| compound | space group | case | functional | remark | result | measured |
|---|---|---|---|---|---|---|
| CsCl-type NiAl | - | +1% biaxial strain in the (001) plane | PBE | - | N(E) within ~0.2 eV of EF 0.429 states/eV per atom; Fermi velocity averaged over the Fermi surface 7.213 10⁵ m/s; energy difference ΔE with respect to the unstrained lattice 0.764 meV atom⁻¹; mean in-plane stress σ∥ (positive = tensile) 1.235 GPa | - |
| MnZrO3 | R-3, no. 148 | -0.8% uniaxial strain along [1-100] | PBEsol | doubtful | CBM effective mass 2.27 m0 | - |
| GeC | P3m1, no. 156 | -1.5% biaxial strain in the (0001) plane | PBEsol | - | cell volume per atom 12 A^3/atom | - |
| Zn2SSe | P-4m2 | - | HSE06 | - | calculated electronic band gap 2.6 eV | - |
| A-type Sc2O3 | - | - | HSE06 | - | calculated electronic band gap 5.2 eV | Sc2O3 (Ia-3): band gap 6.0 eV (approximate) |
| WTi3Si3Ge | Pm, no. 6 | -1.2% biaxial strain in the (001) plane | PBE | - | N(E) within ~0.2 eV of EF 0.486 states/eV per atom; energy difference ΔE with respect to the unstrained lattice 3.078 meV atom⁻¹; mean in-plane stress σ∥ (positive = tensile) -2.754 GPa | - |
| zinc-blende CdS | F-43m, no. 216 | - | GW (G0W0 from PBEsol) | - | calculated smallest direct gap 1.888 eV | band gap 2.42 eV (sphalerite, 298 K) |
| Al3P2As | P3m1, no. 156 | - | GW (G0W0 from LDA) | - | calculated electronic band gap 1.8 eV | - |
| PtNiSi2 | Pmc21, no. 26 | at 15 GPa | PBEsol | - | maximum first-shell bond length around silicon 2.657 Å; volume strain εV -6.464 % | - |
| LaTaO4 | P2/c, no. 13 | +4.5% shear strain between [001] and [010] | PBE | - | mean NN distance 2.017 Å; d_min(Ta–first shell) 1.885 Å; maximum first-shell bond length around tantalum 2.263 Å | - |
| GeSi3O8 | Cmmm, no. 65 | +2.4% biaxial strain in the (001) plane, other dimensions held | GLLB-SC | - | directionally averaged hole effective mass (harmonic mean) 1.763 m0 | - |
| CuAu-ordered Ga2PAs | P-4m2, no. 115 | - | GW (G0W0 from LDA) | - | calculated smallest direct gap 1.844 eV | GaP0.5As0.5 (alloy, F-43m): smallest direct gap 2.04 eV (polycrystal, 1e+17 carriers per cm³, 300 K, electroreflectance) |
| PbZnSe2 | P3m1, no. 156 | - | HSE06@PBE | - | calculated electronic band gap 1.2 eV | - |
| Au4InSn | R3 | - | PBEsol | - | ΔEf -0.1 eV/atom | - |
| In3Al2P5 | Imm2 | - | MACE-MPA-0 (machine-learned potential) | - | ΔEf -0.4 eV/atom | - |
| cubic CuRh2O4 | - | at 6 GPa | PBEsol | - | total magnetic moment per atom 0.1 Bohr magnetons per atom | - |
| CrTe2 | - | sheet | PBE | not the ground state | N(E) within ~0.2 eV of EF 0.603 states/eV per atom; spin polarisation near the Fermi level 67.33 %; largest local spin magnetic moment μ_spin 2.539 Bohr magnetons | - |
| Ti3Al5 | Pmmm, no. 47 | - | r2SCAN | - | N(E) within ~0.2 eV of EF 0.523 states/eV per atom | - |
| MgTl2NiF7 | Imma, no. 74 | - | PBE+U | - | total magnetic moment per atom 0.0 Bohr magnetons per atom | - |
| WN | P63/mmc, no. 194 | - | PET-OMAD-S (machine-learned potential) | - | Debye temperature ΘD from the average sound velocity 561.1 K | - |
| purple plague (AuAl2) | Fm-3m | +0.8% uniaxial strain along [001] | EAM (force field) | - | cell volume per atom 20 A^3/atom | unstrained AuAl2 (Fm-3m): volume 18.00 Å³/atom (diffraction) |
| CaAgZn | C2/m, no. 12 | - | PBEsol | - | d_min(Ca–first shell) 3.129 Å; maximum first-shell bond length around calcium 3.817 Å | - |
| zinc-blende CdTe | F-43m, no. 216 | -1.2% uniaxial strain along [111] | bond-order (force field) | - | energy difference ΔE with respect to the unstrained lattice 0.772 meV atom⁻¹; longitudinal stress in uniaxial tension (+) or compression (−) -0.601 GPa | - |
| V3S4 | P63/m, no. 176 | +1.6% uniaxial strain along [11-20] | WC | - | N(E) within ~0.4 eV of EF 0.593 states/eV per atom | - |
| elpasolite Cs2NaBiF6 | Fm-3m | - | PBEsol | without LO-TO splitting | highest phonon wavenumber at q = 0 (without LO–TO splitting) 451 1/cm | - |
| Al2B2N3Sb | Pmm2 | - | rev-vdW-DF2 | - | calculated electronic band gap 0.0 eV | - |
| Sc2YN3 | P-3m1, no. 164 | - | PBE | without LO-TO splitting | highest phonon wavenumber at q = 0 (without LO–TO splitting) 603 1/cm | - |
| YAl3N4 | Pm-3m, no. 221 | - | GW (G0W0 from PBE) | - | calculated electronic band gap 2.6 eV | - |
| K2PtC2 | P-3m1, no. 164 | +1.8% shear strain between [11-20] and [1-100] | PBE | - | energy difference ΔE with respect to the unstrained lattice 0.274 meV atom⁻¹; shear stress 0.198 GPa | - |
| berndtite (SnS2) | P-3m1, no. 164 | - | PBEsol0 | - | calculated smallest direct gap 3.092 eV | smallest direct gap 2.88 eV (CdI2 type (C6), direct transition, optical absorption) |
| Pd3PtGe2Sn2 | Pm, no. 6 | - | PBEsol | - | mean Sn-site bond distance (CN = 8) 2.833 Å | - |
| La3Si2N3O4 | Immm, no. 71 | - | PBE | - | calculated smallest direct gap 1.488 eV | - |